Calculated properties

A (10-10) film of magnesium telluride (about 7 Å thick) was studied in HSE06, where its theoretical lowest direct bandgap equals 2.595 eV.
Experiment gives MoWS4 (alloy, P63/mmc) a smallest direct gap of 1.85 eV (photoluminescence). MoWS4 [Cm, monoclinic] was studied in HSE06@PBE, where its theoretical lowest direct bandgap equals 2.143 eV.
Within HSE06@PBE, a (100) film of CsCNS (about 8 Å thick) is found to have a theoretical lowest direct bandgap of 5.023 eV.
Experimentally, bulk GeBi2Te4 (R-3m) has a band gap of 0.18 eV. Within GGA-PBEsol, a sheet of GeBi2Te4 [R-3m, rhombohedral] (1 layer) is found to have a theoretical lowest direct bandgap of 1.076 eV.
Within GLLB-SC, the zinc-blende SiGe(110) surface [F-43m, cubic] (4.0 Å film, hydrogen-capped) is found to have a theoretical lowest direct bandgap of 3.249 eV.
Within revPBE+D3(BJ), the InAlSb2(110) surface [I-42d, tetragonal] (4.5 Å film) is found to have a theoretical lowest direct bandgap of 1.514 eV.
The (001) surface of Ruddlesden-Popper Ba2SnO4 [I4/mmm] (6.6 Å film) was studied in HSE06@PBE, where its theoretical lowest direct bandgap equals 3.945 eV.
When bulk AlP (F-43m) is measured, the smallest direct gap is 3.62 eV (experimental value from Madelung's handbook). the wurtzite aluminum monophosphide(10-10) surface (10.0 Å film) was studied in PBE0@PBE, where its theoretical lowest direct bandgap equals 3.383 eV.